First-principles data

With r²SCAN+rVV10, we obtain for SnCu₂Tl₂Se₄ in Ibam a shear modulus of 12 GPa and a Young's modulus of 33 GPa.
With DFT (r2SCAN), we obtain for InIrS in P21/c a shear modulus of 62 GPa and a Young's modulus of 157 GPa.
With DFT-PBE, we obtain for NaSbF₆ in Fm3̄m a shear modulus of 8 GPa and a Young's modulus of 22 GPa.
Calculations on La3Ti4O12 in Im-3 with DFT-PBE yield a shear modulus of 95 GPa and a Young's modulus of 243 GPa.
Calculations on MgCuAs in P-62m with DFT (r2SCAN) yield a shear modulus of 39 GPa and a Young's modulus of 103 GPa.
Calculations on HfGe₂ in Cmcm with DFT-PBE yield a shear modulus of 67 GPa and a Young's modulus of 167 GPa.
With r²SCAN+rVV10, we obtain for Ru₂Ba₅O₉Br₂ in P6₃/mmc a shear modulus of 19 GPa and a Young's modulus of 49 GPa.
Calculations on Na₃SbS₄ in I4̄2m with DFT-PBE yield a shear modulus of 6 GPa and a Young's modulus of 18 GPa.
Calculations on marcasite-type FeP2 in Pnnm with DFT (r2SCAN) yield a shear modulus of 169.8 GPa and a Young's modulus of 392 GPa.
Calculations on SnNiLa₂Te in P6₃/mmc with DFT (r2SCAN) yield a shear modulus of 30 GPa and a Young's modulus of 77 GPa.
With DFT (r2SCAN), we obtain for Pb₂Zr₅YSe in Amm2 a shear modulus of 51 GPa and a Young's modulus of 131 GPa.
Calculations on HfNbRh4B4 in P1 with DFT (r2SCAN) yield a shear modulus of 121 GPa and a Young's modulus of 314 GPa.
Calculations on NdCuS2 in P21/c with DFT (r2SCAN) yield a shear modulus of 42 GPa and a Young's modulus of 108 GPa.
Experiment gives BeB2 (P6/mmm) a shear modulus of 154 GPa (ceramic, contains a small amount of Be2B, sample density 2.25 g/cm3). Calculations on BeB2 in F-43m with DFT (r2SCAN) yield a shear modulus of 230.2 GPa and a Young's modulus of 513 GPa.
With DFT (r2SCAN), we obtain for LaB9 in P-3m1 a shear modulus of 112 GPa and a Young's modulus of 273 GPa.
With r²SCAN+rVV10, we obtain for Mg₂As₂O₇ in Cm a shear modulus of 52 GPa and a Young's modulus of 130 GPa.
Calculations on InCu₂La in Fm3̄m with DFT (r2SCAN) yield a shear modulus of 24 GPa and a Young's modulus of 65 GPa.
With DFT (r2SCAN), we obtain for PdLi₂GeO₄ in P4/nmm (non-spin-polarized) a shear modulus of 39 GPa and a Young's modulus of 101 GPa.
Calculations on PbCdBa in P6̄m2 with DFT (r2SCAN) yield a shear modulus of 20 GPa and a Young's modulus of 49.1 GPa.
With DFT (r2SCAN), we obtain for MnVGe in P6̄2m a shear modulus of 41 GPa and a Young's modulus of 110 GPa.
With DFT (r2SCAN), we obtain for Fe₂BaSe₄ in I4/m a shear modulus of 13 GPa and a Young's modulus of 35 GPa.
With DFT-PBE, we obtain for Al₇Mo₃Ti₁₀ in R3̄m a shear modulus of 42.9 GPa and a Young's modulus of 116 GPa.
Calculations on CdCN2 in R-3m with DFT (r2SCAN) yield a shear modulus of 24 GPa and a Young's modulus of 66 GPa.
With DFT-PBE, we obtain for BeSc₂B₅ in R3̄m a shear modulus of 190 GPa and a Young's modulus of 427 GPa.
With DFT (r2SCAN), we obtain for EuCdSi in P63/mmc a shear modulus of 34.4 GPa and a Young's modulus of 83 GPa.
With DFT-PBE, we obtain for PdMg₃ in P6₃/mmc a shear modulus of 18 GPa and a Young's modulus of 50 GPa.
With DFT (r2SCAN), we obtain for Mo₄B₂C₃ in P6₃/mmc a shear modulus of 251.2 GPa and a Young's modulus of 605 GPa.
Calculations on Mo₂TiH₆ in Immm with DFT (r2SCAN) yield a shear modulus of 87 GPa and a Young's modulus of 227 GPa.
With r²SCAN+U, we obtain for VRbCl₃ in Pm3̄m a shear modulus of 23 GPa and a Young's modulus of 58 GPa.
As measured, CoLiO2 (R-3m) has a shear modulus of 80 GPa (pulse-echo ultrasound) and a Young's modulus of 191 GPa (nanoindentation). Calculations on O2-type CoLiO₂ with r²SCAN+rVV10 yield a shear modulus of 89 GPa and a Young's modulus of 226 GPa.
Calculations on InCaGe in P6₃/mmc with DFT (r2SCAN) yield a shear modulus of 29 GPa and a Young's modulus of 72 GPa.
With DFT (r2SCAN), we obtain for CoMo₂B₂ in Immm a shear modulus of 211.2 GPa and a Young's modulus of 521 GPa.